Calculated properties

| formula | symmetry | system | experimental value | functional | result |
|---|---|---|---|---|---|
| monoclinic NbO5Ta | P21/m | - | - | PBEsol | heat of formation -2.83 eV per atom |
| monoclinic wolframite scandium niobate | - | - | - | PET-OMAD-S (machine-learned potential) | cell volume per atom 11.5 Å3/atom |
| InVP2I2 | P-6m2 | - | - | PBE+D3(BJ) | heat of formation -0.29 eV per atom |
| rhombohedral AuNSbTl | R3m | under 3 GPa pressure | - | PBE | electronic DOS g(E_F) 0.651 states/eV per atom; average Fermi velocity 6.972 10⁵ m/s |
| rhombohedral Na2NbO6Sb | R-3 | - | - | PBE | harmonic mean of the directional hole effective masses 2.529 m₀ |
| face-centered cubic gold | - | - | shear modulus = 27.8 GPa (298 K), Young's modulus = 82.7 GPa (fcc), C11 = 186 GPa (fcc), C12 = 163.8 GPa (fcc, single crystal, 298 K, adiabatic) | r2SCAN | electronic DOS in a window of about ±0.2 eV centered on the Fermi energy 0.271 states/eV per atom; average Fermi velocity 14.23 10⁵ m/s; arithmetic mean of the Voigt and Reuss shear moduli 19.15 GPa; Hill-averaged Young's modulus 55.21 GPa; second-order elastic constant C11 171.6 GPa; second-order elastic constant C12 148.8 GPa |
| tetragonal Ba3O7Pb2 | I4/mmm | - | - | MACE-MPA-0+D3(BJ) (machine-learned potential) | heat of formation -2.10 eV per atom |
| alpha-cristobalite-like CO2 | P41212 | - | - | LDA | electron band mass 0.91 m₀ |
| Si | Ia-3 | - | - | PBE | E − E(diamond structure) 157.6 meV/atom |
| rhombohedral ordered Sc0.5In0.5N | R-3m | (0001) plane strained biaxially by -0.8% | - | HSE03 | calculated band-gap energy 2.83 eV |
| cubic lanthanum oxide | - | (111) plane strained biaxially by +2.4% | - | r²SCAN+D3(BJ) | strain energy 12.04 meV/atom; avg. in-plane stress (+ = tension) 4.282 GPa |
| monoclinic AlB2N3 | Cm | +2% [001] uniaxial strain | - | GW (G₀W₀@PBE) | calculated E_g (direct) 4.779 eV |
| chromium(III) oxychloride | - | free-standing 2D crystal | - | WC | maximum local spin moment 2.702 Bohr magnetons |
| zinc-blende ZnSe | - | - | volume = 22.76 Å³/atom (diffraction) | PBEsol | cell volume per atom 22.4 Å3/atom |
| Ruddlesden-Popper barium orthostannate | I4/mmm | (001) plane strained biaxially by -1.5% | unstrained Ba2SnO4 (I4/mmm): volume = 16.17 Å³/atom (diffraction) | PBEsol | cell volume per atom 16.1 Å3/atom |
| antiperovskite Co3NZn | - | - | - | r2SCAN | electronic DOS in a window of about ±0.2 eV centered on the Fermi energy 0.519 states/eV per atom; DOS spin polarization near E_F -43.98 %; maximum local spin moment 1.263 Bohr magnetons |